GeRu (P6_3/mmc) (NiAs-type starting geometry) was studied in DFT-r2SCAN, where its theoretical energy band gap equals 0.00 eV. In the lab, GeRu (B20 cubic, P213) shows a band gap of 0.15 eV (ceramic, electrical resistivity).
Cd4GeO8Si (P2/m) was studied in DFT-HSE06, where its crystal density equals 7.184 g/cm^3, its average nearest-neighbor distance equals 1.974 Å, its cell parameter a equals 5.468 Å, its cell length b equals 2.974 Å, its unit-cell parameter c equals 9.643 Å and its interaxial angle β in the conventional cell equals 90.56 °.
F4Pb (C2/c) was studied in HSE06+D3, where its volume per atom equals 12.8 Å³ per atom. In experiments on F4Pb (I4/mmm), the volume is 14.48 Å³/atom (diffraction).
Within DFT-HSE06, A15 Mo3Pt (at 10 GPa) is found to have a volume per atom of 14.8 Å³ per atom. In the lab, Mo3Pt (Pm-3n) at ambient pressure shows a volume of 15.50 Å³/atom (diffraction).
Pt5W (P4/mmm) (at 10 GPa) was studied in vdW-DF3-opt1, where its density of states N(E) averaged over approximately EF ± 0.2 eV equals 1.154 states/eV per atom.
Within OFR2, AgMnS2 (R3m) (remark: doubtful: it includes the strain energy of another functional's geometry) is found to have a formation energy per atom of -0.48 eV atom⁻¹.
Ru3Ta2Ti2W (P4mm) was studied in SevenNet-0 (machine-learned potential), where its bulk modulus B equals 195 GPa.
Within HISS, Ru3V (Pm-3m) is found to have a density of states N(E) averaged over approximately EF ± 0.2 eV of 0.798 states/eV per atom, an average Fermi velocity of 6.151 10⁵ m/s, a GH of 165.2 GPa, a modulus of elasticity (Hill average) of 426.6 GPa, a C11 of 490.2 GPa and a C12 of 265.8 GPa.
BaNb2O6 (Pbcn) was studied in DFT-r2SCAN, where its theoretical energy band gap equals 4.03 eV. Experimentally, BaNb2O6 (C2221) has a band gap of 3.77 eV (powder, diffuse reflectance).
Al4CeGa2Ir (P4/mmm) was studied in DFT-PBEsol, where its volume per atom equals 18.0 Å³ per atom.
Within SOGGA, HgS (R3m) (with the lattice vectors of CdS) is found to have a C44 of 11.77 GPa, a Poisson's ratio (Voigt–Reuss–Hill average) of 0.407, a polycrystalline longitudinal sound velocity of 3.357 km s⁻¹, a speed of sound (shear waves, polycrystal) of 1.331 km s⁻¹ and a Debye temperature (elastic) of 154.4 K. Measurements on unstrained HgS (cinnabar, P3121) find a longitudinal speed of sound of 2.4 km/s and a transverse speed of sound of 1.27 km/s. Measurements on unstrained HgS (phase not stated) find a Debye temperature of 152 K (calorimetric, extrapolated to 0 K).
Within DFT-HSE06, Ca3Ag2Sn2As4 (P-3m1) (-0.5% biaxial strain in the (0001) plane) is found to have a theoretical energy band gap of 0.00 eV.